Calculated properties

According to PET-MAD-S 1.6 (machine-learned potential), TaNb2Si3C6 (P3m1) has a bulk modulus K of 207 GPa.

According to EAM (force field), Fe2CoNi5 (Pmmm) (remark: without LO-TO splitting) has a maximum zone-center phonon frequency (no LO-TO splitting) of 311 1/cm.

According to GGA-PBE, Pd3Fe (C2/m) has a ⟨d_NN⟩ (Pd site, 12-fold coordination) of 2.755 Å.

According to GGA-PBE, tetragonal BaC2 (I4/mmm) has a lattice parameter along the a axis of 4.393 Å, a c lattice constant of 7.252 Å, a crystallographic density D_x of 3.829 g/cc and a mean nearest-neighbor separation of 1.841 Å. As measured, it has a = 4.394, c = 7.125 Å (powder, diffraction) and a density of 3.895 g/cm³ (tetragonal, X-ray).

At the HSE06@PBE level, HZO (Pmmn) ((001) in-plane biaxial strain of -2%) shows a theoretical E_g (direct) of 6.435 eV.

According to MACE-MPA-0 (machine-learned potential), AuPb4 (Ccce) (shear strain of +3.6% between the [100] and [001] directions) has an E_strain of 1.360 meV per atom and a tangential stress of 0.405 GPa.

According to rVV10, Sr2HfZrO6 (Amm2) (remark: doubtful) has a hole conductivity effective mass (directional harmonic mean) of 1.374 mₑ.

At the MACE-MPA-0 (machine-learned potential) level, CoZnTe2 (P3m1) (-1.5% biaxial strain in the (11-20) plane) shows an E_strain of 2.451 meV per atom and a mean in-plane stress (negative in compression) of -0.983 GPa.

At the r2SCAN meta-GGA level, Y2GeSiO7 (Cm) shows an electron band mass of 0.49 mₑ.

According to PET-OMat-S (machine-learned potential), CoRuSi2 (P4mm) (remark: without LO-TO splitting) has a maximum zone-center phonon frequency (no LO-TO splitting) of 409 1/cm.

According to MACE-MPA-0 (machine-learned potential), Fe2Pt3Ni3 (P4mm) has a bulk modulus K of 224 GPa.

At the DFT-LDA level, In4NPAs2 (R3m) shows a N(E) within ~0.2 eV of E_F of 0.090 states/eV per atom.

According to PET-OMat-S+D3(BJ) (machine-learned potential), Zn2SnGeN4 (Pc) has a formation energy from the elements of -0.22 eV per atom.

According to r2SCAN meta-GGA, Ta3VSe10 (Amm2) has a formation energy from the elements of -0.45 eV per atom.

According to GGA-PBE, TiSi2C3 (P6_3mc) has a cell volume per atom of 11.4 A^3/atom.

According to GFN1-xTB (tight binding), 4H-silicon carbide (initially P63mc) has a G_Hill of 135.0 GPa, an E_Hill of 331.7 GPa, a c11 of 398.6 GPa, a c12 of 124.5 GPa and a c13 of 83.33 GPa. As measured, it has a Young's modulus of 480 GPa (4H, single crystal, 298 K, p-type layer, doubly-clamped beams, resonant beam frequency), a C11 of 502 GPa (hexagonal (4H, 6H), single crystal, one value given for both 4H and 6H), a C12 of 95 GPa (hexagonal (4H, 6H), single crystal, one value given for both 4H and 6H) and a C13 of 56 GPa (hexagonal (4H, 6H), single crystal, one value given for both 4H and 6H). As measured, SiC (phase not stated) has a shear modulus of 168.3 GPa (298 K, sample density 3.128 g/cm3).